* In4 Pd5 Zr1 (space group P4/mmm, #123): MS-B86bl average DOS within approximately ±0.2 eV of the Fermi level 0.385 states/eV per atom
* O1 Zn1 (110) (space group I4/m, #87), 17.4 Å thick: HSE06 surface formation energy 0.50 J/m2
* F3 Rh1 (space group Fd-3m, #227), neutral rhodium monovacancy (V_Rh), calculated in a cell of 32 atoms: HSE06 theoretical energy of the lowest unoccupied state relative to the highest occupied state 0.348 eV, net spin magnetization integrated over the cell 3 μ_B, max. atomic spin moment ms 0.554 μ_B
* Mo1 Pd1 Ti2 (space group Fm-3m, #225): optB86b-vdW average DOS within approximately ±0.4 eV of the Fermi level 0.612 states/eV per atom
* InGa4P5 (space group R3m), (11-20) surface, 3.9 Å film: HSE06 theoretical Eg^dir 2.738 eV
* Al9 Co2 Sr1 (space group P6/mmm, #191), nickel replacing cobalt (Ni_Co), 1/4 substitution: r²SCAN energy of substitution 0.00 eV
* Cu11 Ni1 Sn4 (space group Pmm2, #25), neutral antisite tin on the copper sublattice (Sn_Cu) (site 1 of 6), 32-atom cell, μi = μi(pure element): AM05 (remark: doubtful: it includes the strain energy of another functional's geometry) ΔEf 1.32 eV
* ordered NbWS₂.₅Te₁.₅ (space group P3m1, #156): r2SCAN+D3(BJ) a-axis lattice constant 3.371 Å, cell parameter along the c axis 26.01 Å
* In1 Zn1 Zr2 (100) (space group I4/mmm, #139), 10.8 Å thick: PET-OMat-S (machine-learned potential) surface formation energy 1.29 J/m2
* Mn4 Pb1 Sc4 Si3 (space group I4mm, #107): r2SCAN+rVV10 total magnetic moment per atom 1.21 Bohr magnetons per atom
* Br1 C2 Cs1 N2 Pd1 (space group I4/mmm, #139): optPBE-vdW (remark: doubtful) electron effective mass m* 0.97 m_e
* ordered Mg₂Si₀.₂₅Ge₀.₇₅ (space group Pm-3m, #221): r²SCAN bulk modulus K 57 GPa
* C1 Sb2 Ti6 (111) (space group Fm-3m, #225), 14.3 Å thick: PBEsol theoretical E_gap 0.00 eV
* TiNbSe (space group P4/nmm), sheet, 1 layer: rVV10 cleavage energy Ecl 0.56 J/m2
* Lu1 O4 Y1 (010) (space group Cm, #8), 5.4 Å thick: HSE06 surface formation energy 1.48 J/m2
* Ba2CoWO6 (space group Fm-3m): LDA average DOS within approximately ±0.4 eV of the Fermi level 0.336 states/eV per atom, spin polarisation near the Fermi level -92.12 %, max. atomic spin moment ms 2.569 μ_B [lab value: ordered moment = 2 μB (for Co, at 2 K, by neutron diffraction, on a powder)]
* Fe2 Ir3 (space group R-3m, #166): r²SCAN average DOS within approximately ±0.2 eV of the Fermi level 0.905 states/eV per atom, spin polarisation near the Fermi level -20.13 %, max. atomic spin moment ms 3.078 μ_B
* Am1 Cl3 (space group P6₃/m, #176): r2SCAN+SOC total magnetic moment per atom 1.45 Bohr magnetons per atom
* ordered ZnSe₀.₅Te₀.₅ (110) (space group I-42d, #122), 18.6 Å thick: N12-SX theoretical E_gap 2.49 eV [lab value: bulk ZnSe0.5Te0.5 (alloy, F-43m): band gap = 2.3 eV]
* MoPt3 (space group Pmmm), (110) surface, 6.8 Å film: MS-B86bl average DOS within approximately ±0.2 eV of the Fermi level 0.868 states/eV per atom
* Ni1 Si1 (space group Pmmn, #59), aluminum replacing nickel (Al_Ni), 1/16 substitution: PBEsol energy of substitution 2.43 eV
* ScRuPtSn (space group I-4m2), neutral Pt-on-Sn antisite, 32-atom cell: MS1 average DOS within approximately ±0.4 eV of the Fermi level 0.356 states/eV per atom
* ordered CdIn₀.₅Al₁.₅O₄ (space group Cm, #8), silver replacing cadmium (Ag_Cd) (site 2 of 2), 1/4 substitution: TASK net spin magnetization integrated over the cell 1 μ_B, max. atomic spin moment ms 0.341 μ_B
* Al2 B1 In1 P4 (space group Pm, #6), neutral phosphorus monovacancy (V_P) (site 4 of 4), 32-atom cell, μi = μi(pure element): HSE06 (remark: doubtful: it includes the strain energy of another functional's geometry) ΔEf 2.18 eV
* ordered V₃W₀.₅Mo₀.₅ (space group Amm2, #38), tantalum replacing molybdenum (Ta_Mo), 1/4 substitution: PBEsol average DOS within approximately ±0.4 eV of the Fermi level 1.296 states/eV per atom
* Ca1 H2 O2 (space group P-3m1, #164): HSE06+D3(BJ) theoretical maximum gap around the Fermi energy 6.134 eV, theoretical energy of the lowest unoccupied state relative to the highest occupied state 6.134 eV
* B1 Rh3 Sn1 (100) (space group I4/mcm, #140), 8.6 Å thick: PBEsol average DOS within approximately ±0.2 eV of the Fermi level 0.477 states/eV per atom
* ordered Ga₀.₅Al₀.₅P₀.₇₅As₀.₂₅ (space group Cmm2, #35): PET-OMat-S+D3(BJ) (machine-learned potential) isotropic shear modulus μ (Hill approximation) 45.97 GPa, E_Hill 115.8 GPa, ν_VRH 0.260, theoretical Vickers hardness (Hv, empirical model) 6.942 GPa, polycrystalline longitudinal sound velocity 6.276 km/s, polycrystalline transverse sound velocity 3.574 km/s
* TaIrCoAl (space group P4mm), neutral Al-on-Ta antisite, 32-atom cell: HSE06 average DOS within approximately ±0.4 eV of the Fermi level 0.440 states/eV per atom
* Eu2O2S (space group P-3m1), (11-20) surface, 5.8 Å film: HSE06 (remark: doubtful: differences from other cells or methods may come from unequal k-meshes, smearings or other settings) max. atomic spin moment ms 5.974 μ_B
* Cs2 Pd1 S2 (space group Cmc2₁, #36): PBEsol lowest optical phonon frequency at Γ (imaginary shown as negative) 13.20 1/cm
* ordered LaSe₀.₅S₀.₅Te₂, neutral selenium monovacancy (V_Se) in a sheet, 32-atom cell, μi = μi(pure element): PET-OMat-S (machine-learned potential) ΔEf 3.00 eV